When CaNi2Si (P6_3/mmc) is calculated with SCAN, the density of states within about 0.2 eV of the Fermi energy is 0.535 states/eV per atom.
When K3ZnF6 (P-1) (+3% biaxial strain parallel to (001), zero out-of-plane strain) is calculated with PBEsol (remark: doubtful: a missing or small moment may come from starting with too little spin, or none), the density of states within about 0.2 eV of the Fermi energy is 1.041 states/eV per atom.
When Ga5NSb4 (Cm) is calculated with HSE06, the density of states within about 0.2 eV of the Fermi energy is 0.045 states/eV per atom.
When WAu4 (R-3m) is calculated with r²SCAN-L, the density of states within about 0.2 eV of the Fermi energy is 0.525 states/eV per atom.
When CoPt4Ni (P4/mmm) (+0.75% uniaxial strain along [100]) is calculated with HISS, the density of states within about 0.2 eV of the Fermi energy is 0.315 states/eV per atom, the spin polarization around the Fermi energy is -13.86 %, the maximum local spin moment is 2.510 Bohr magnetons, the E_strained − E_unstrained is 0.810 meV per atom and the uniaxial stress (+ tensile, − compressive) is 2.376 GPa.
When Zr4BN3 (Pm-3m) is calculated with PBEsol, the density of states within about 0.2 eV of the Fermi energy is 0.315 states/eV per atom, the G_VRH is 157.3 GPa, the polycrystalline Young's modulus (Hill) is 387.5 GPa, the single-crystal elastic constant C11 is 503.2 GPa, the single-crystal elastic constant C12 is 109.6 GPa and the single-crystal elastic constant C44 is 135.3 GPa.
We ran HSE06 on TaNbMo6 (Amm2) and found that its density of states within about 0.2 eV of the Fermi energy is 0.367 states/eV per atom.
We ran r²SCAN-L on Y3PdAg2 (P4/mmm) and found that its density of states within about 0.2 eV of the Fermi energy is 0.725 states/eV per atom.
We ran r²SCAN+SOC on LaZn3Al (I4mm) and found that its density of states within about 0.2 eV of the Fermi energy is 0.399 states/eV per atom.
When YRu2GeSi (I4mm) (+3% biaxial strain in the (001) plane) is calculated with HSE12+SOC (remark: doubtful: the average over energy may be far from the value at the Fermi level itself, and can even change the other way), the density of states within about 0.2 eV of the Fermi energy is 0.334 states/eV per atom.
When Ba3MgO (Pm-3m) (+2% biaxial strain parallel to (001), zero out-of-plane strain) is calculated with SCAN, the density of states within about 0.2 eV of the Fermi energy is 0.912 states/eV per atom, the E_strained − E_unstrained is 3.993 meV per atom and the mean in-plane normal stress in the tension-positive convention is 1.054 GPa.
When CeCuGe (P6_3/mmc) (+1.6% biaxial strain parallel to (0001), zero out-of-plane strain) is calculated with r2SCAN, the density of states within about 0.2 eV of the Fermi energy is 0.481 states/eV per atom, the spin polarization around the Fermi energy is 81.39 %, the maximum local spin moment is 0.987 Bohr magnetons, the E_strained − E_unstrained is 6.376 meV per atom and the mean in-plane normal stress in the tension-positive convention is 3.051 GPa. When unstrained CeCuGe (P63/mmc) is measured, the ordered moment is 1.11 μB (for Ce, 1.5 K, neutron powder diffraction).
When YIn3 (I4/mmm) is calculated with LDA, the density of states within about 0.2 eV of the Fermi energy is 0.522 states/eV per atom and the mean Fermi velocity ⟨v_F⟩ is 7.246 10⁵ m/s.
When W2NbRu2Cu (P4mm) (at the lattice parameters of Ta2NbRu2Cu) is calculated with optB88-vdW, the density of states within about 0.2 eV of the Fermi energy is 1.127 states/eV per atom.
When Ta2WTi (Fm-3m) is calculated with rMS-RPBEl, the density of states within about 0.2 eV of the Fermi energy is 1.441 states/eV per atom and the mean Fermi velocity ⟨v_F⟩ is 4.653 10⁵ m/s.
When ScTi2PdN (I4/mcm) is calculated with rSCAN, the density of states within about 0.2 eV of the Fermi energy is 0.474 states/eV per atom.
When Ta2NbIr (P42/mmc) is calculated with optB88-vdW, the density of states within about 0.2 eV of the Fermi energy is 0.532 states/eV per atom.
We ran LDA on Sn2In2STe4 (P-3m1) and found that its density of states within about 0.2 eV of the Fermi energy is 0.236 states/eV per atom.
When SrPtZn2 (R3m) is calculated with HSE06, the density of states within about 0.2 eV of the Fermi energy is 0.425 states/eV per atom and the mean Fermi velocity ⟨v_F⟩ is 6.937 10⁵ m/s.
When AgIn (P4/nmm) is calculated with HSE03+SOC, the density of states within about 0.2 eV of the Fermi energy is 0.371 states/eV per atom.
We ran HSE06 on BaSrCu2Zn2 (P-3m1) (remark: doubtful) and found that its density of states within about 0.2 eV of the Fermi energy is 0.548 states/eV per atom.
We ran LDA on AgCuBr6 (R-3) and found that its density of states within about 0.2 eV of the Fermi energy is 1.167 states/eV per atom, its G_VRH is 3.84 GPa, its polycrystalline Young's modulus (Hill) is 11.04 GPa, its single-crystal elastic constant C11 is 37.28 GPa, its single-crystal elastic constant C12 is 21.10 GPa and its single-crystal elastic constant C13 is 29.29 GPa.
We ran r2SCAN on TaCuAl (I4mm) and found that its density of states within about 0.2 eV of the Fermi energy is 0.390 states/eV per atom, its mean Fermi velocity ⟨v_F⟩ is 5.444 10⁵ m/s, its isotropically averaged Drude plasma energy is 4.891 eV, its Drude plasma frequency for light polarized in the basal plane is 5.657 eV, its bare c-axis plasma frequency ω_p,c is 2.786 eV and its orientationally averaged ρλ figure of merit is 12.71 10⁻¹⁶ Ω m².
When anti-CdI2-type dititanium oxide (P-3m1) (+2% [1-100] uniaxial strain, lateral dimensions fixed) is calculated with GFN1-xTB (tight binding), the density of states within about 0.2 eV of the Fermi energy is 2.385 states/eV per atom, the mean Fermi velocity ⟨v_F⟩ is 0.783 10⁵ m/s, the E_strained − E_unstrained is 4.390 meV per atom and the uniaxial stress (+ tensile, − compressive) is 4.745 GPa.
We ran r²SCAN-L on PtIr2Cu3 (P-6m2) (+1.5% biaxial strain in the (0001) plane) and found that its density of states within about 0.2 eV of the Fermi energy is 1.206 states/eV per atom, its E_strained − E_unstrained is 7.513 meV per atom and its mean in-plane normal stress in the tension-positive convention is 5.884 GPa.
We ran SG4 on ZnZr3 (P63/mmc) (on the lattice of MgZr3) (remark: doubtful: the average over energy may be far from the value at the Fermi level itself, and can even change the other way) and found that its density of states within about 0.2 eV of the Fermi energy is 1.315 states/eV per atom.
We ran AM05+SOC on NiCo2Pd (P4mm) and found that its density of states within about 0.2 eV of the Fermi energy is 1.067 states/eV per atom, its maximum local spin moment is 1.739 Bohr magnetons and its magnitude of the largest atomic orbital magnetic moment is 0.079 Bohr magnetons.
When BaWAs3 (C2/m) is calculated with r2SCAN, the density of states within about 0.2 eV of the Fermi energy is 0.359 states/eV per atom.
We ran LDA on MgTi3N (Pm-3m) and found that its density of states within about 0.2 eV of the Fermi energy is 0.578 states/eV per atom.
When LaZrZn6 (P-6m2) is calculated with HISS+SOC, the density of states within about 0.2 eV of the Fermi energy is 0.401 states/eV per atom.
We ran PBEsol on ZrCu2In (Fm-3m) (at 4 GPa) and found that its density of states within about 0.2 eV of the Fermi energy is 0.321 states/eV per atom, its mean Fermi velocity ⟨v_F⟩ is 7.020 10⁵ m/s, its G_VRH is 61.57 GPa, its polycrystalline Young's modulus (Hill) is 162.6 GPa, its single-crystal elastic constant C11 is 199.8 GPa and its single-crystal elastic constant C12 is 126.7 GPa.
We ran HSE06 on Hf4RhCd (P4/mmm) (at the lattice parameters of Hf4RhIn) and found that its density of states within about 0.2 eV of the Fermi energy is 0.481 states/eV per atom.